Simulation summary

| Formula | Space group | System | measured | Functional | Computed energy gap [eV] |
|---|---|---|---|---|---|
| Mo2N | No. 194 | - | Mo2N (phase not stated): band gap 0 eV (a metal, no gap) | HSE12s+SOC | 0.00 |
| BeZn5S4Te2 | P3m1 | - | - | DFT-PBEsol | 0.34 |
| V3Mo2 | No. 69 | - | - | WC | 0.00 |
| InGa2AlSb4 | No. 160 | - | - | r2SCAN+D3(BJ)-ATM | 0.29 |
| Mg2SiO4 | Cmc21 | at 10 GPa | Mg2SiO4 (forsterite, Pnma) at ambient pressure: band gap 8.7 eV (300 K, normal-incidence specular reflectance) | DFT-r2SCAN | 6.26 |
| Ni5Sn | No. 65 | - | - | optB86b-vdW | 0.00 |
| SnS2 | No. 166 | (0001)-plane biaxial strain: +1.6%, cell clamped out of plane | unstrained SnS2 (P-3m1): band gap 2.17 eV | DFT-PBEsol | 1.21 |
| RbBe2F5 | C2 | +4.5% shear strain between [010] and [100] | - | DFT-HSE06 | 9.60 |
| Ca4TaNbN6 | No. 5 | - | - | HISS | 2.38 |
| RbYS2 | No. 194 | (10-10)-plane biaxial strain: +2.25%, cell clamped out of plane | RbYS2 (R-3m): optical gap 4.04 eV (at room temperature, from photoluminescence excitation spectra, on an Eu-doped single crystal) | r2SCAN50+SOC | 5.84 |
| Si | No. 206 | uniaxial [001] strain of +1.5% | unstrained Si (BC8, Ia-3): band gap 0.03 eV (direct) | DFT (LDA) | 0.00 |
| SnPbSe2 | No. 186 | - | - | DD-r2SCANH | 1.01 |